Task: estimate the SevenNet-l3i5 (machine-learned potential) result for ScPdGa [Pnma].
Answer: E_f -0.85 eV per atom

Q: What does r2SCAN meta-GGA give for CsNa2TaSe4 [I-42m] (on the lattice of CsNa2VSe4)?
A: The C33 is 29.91 GPa, the C44 is 4.47 GPa, the Poisson's ratio (Voigt–Reuss–Hill average) is 0.369, the longitudinal wave velocity of the polycrystalline aggregate is 2.767 km s⁻¹, the vt (polycrystal) is 1.262 km s⁻¹ and the θD^el is 133.5 K.

Q: What does r2SCAN meta-GGA give for orthorhombic perovskite ScVO3 (+1% uniaxial strain along [010])?
A: The largest on-site spin moment is 1.593 μ_B, the strain energy is 0.624 meV per atom and the uniaxial normal stress (compression negative) is 1.935 GPa.

Task: estimate the PET-OMAD-S (machine-learned potential) result for TaPb2 [Fddd].
Answer: V/N 23.5 A^3/atom

Q: What does GGA-PBEsol give for VMnCoPt [Pmmm] (remark: doubtful)?
A: The a-axis length is 3.596 angstrom, the unit-cell edge length b is 3.652 angstrom, the cell length c is 3.692 angstrom, the mass density is 12.33 g/cm³ and the average nearest-neighbor distance ⟨dNN⟩ is 2.562 angstrom.

Q: What does HSE06 hybrid DFT give for Sr2ZrTaO6 [Fm-3m] (remark: without LO-TO splitting)?
A: The top zone-centre optical mode is 827 cm⁻¹.

Task: estimate the TASK result for cadmium diarsenide [Pna21] (remark: doubtful).
Answer: hole effective mass mh* harmonically averaged over directions 0.610 m₀
When CdAs2 (I4122) is measured, the hole mass is 0.094 m_e (along c, cyclotron resonance).

Q: What does HSE06 hybrid DFT give for gallia [Pnma]?
A: The average nearest-neighbor distance ⟨dNN⟩ is 1.864 angstrom, the a-axis length is 5.562 angstrom, the unit-cell edge length b is 2.922 angstrom and the average Ga-site bond length (first coordination sphere) is 2.325 angstrom.

Task: estimate the HSE06+D3 result for antimony selenide bromide [P63mc].
Answer: calculated energy band gap 1.46 eV
Measurements on SbSeBr (SbSI type, Pnma) find a band gap of 1.84 eV.

Q: What does r2SCAN meta-GGA give for ordered ZnGeP0.5As1.5 [C2]?
A: The electron effective mass is 0.07 m₀.

Q: What does rev-vdW-DF2 give for Mo3SSe5 [Cm] (+0.75% biaxial strain in the (001) plane)?
A: The calculated minimum vertical band gap is 1.397 eV.

Q: What does DD-r2SCANH give for Zr2Pd2InAs [I-42d]?
A: The calculated energy band gap is 0.72 eV.